Simulation summary

In the lab, unstrained SrAl2O4 (P21) shows a band gap of 6.5 eV. DFT (PBEsol) predicts that beta-SrAl2O4 in P6_322 (in the BaAl2O4 lattice) has a theoretical E_gap of 3.4 eV.
When RuAl (Pm-3m) is measured, the band gap is 0 eV (metallic, no gap). WC gives RuAl in P2/m a theoretical E_gap of 0.0 eV.
DFT (PBEsol) predicts that CrMn2Si in Fm-3m (in the WMn2Si lattice) has a theoretical E_gap of 0.0 eV.
HSE06 hybrid DFT gives SnPtTe4 in P2/m a theoretical E_gap of 0.0 eV.